Calculated properties

rhombohedral BaMgC$_2$O$_6$ (space group No. 166)
functional: r²SCAN
a: 5.038 Å
cell parameter along the c axis: 16.50 Å
crystal density: 3.869 g/cm³
avg. NN distance r$_{NN}$: 1.529 Å
shortest nearest-neighbor distance: 1.288 Å
measured: a = 5.022, c = 16.752 Å (X-ray diffraction); BaMgC2O6 (norsethite): density 3.84 g/cm³

trigonal Zn$_2$SSe (space group No. 156), (11$\bar{2}$0) slab, film 7.8 angstroms in thickness
functional: PBEsol+D3(BJ)
E$_{vac}$ − E$_{CBM}$: 3.6 eV

AuInTe2 (space group P3m1)
functional: LDA
remark: doubtful
mean Fermi speed: 3.256 10⁵ m/s

As2Se3 (space group R-3m), sheet, 2 layers
functional: PET-OMAD-S+D3(BJ) (machine-learned potential)
cleavage energy: 0.7 J m-2

tetragonal Ti-Au-Ag compound TiAuAg$_2$ (space group No. 123), (110) slab, film 4.8 angstroms in thickness
functional: PBE
remark: doubtful: it includes the strain energy of another functional's geometry
surface formation energy: 1.0 J m-2

monoclinic Cd$_4$ZnS$_5$ (cadmium zinc sulfide) (space group No. 8)
functional: HSE06@PBE
theoretical bandgap energy: 2.2 eV

monoclinic HfZr$_2$Si$_3$N$_8$ (space group No. 6)
functional: r2SCAN+D3(BJ)
remark: doubtful: it includes the strain energy of another functional's geometry
heat of formation: -1.2 eV atom⁻¹

trigonal BaAg$_2$S$_2$ (barium silver sulfide) (space group No. 164), (11$\bar{2}$0) slab, film 8.8 angstroms in thickness
functional: PBEsol
remark: doubtful: it includes the strain energy of another functional's geometry
surface formation energy: 0.5 J m-2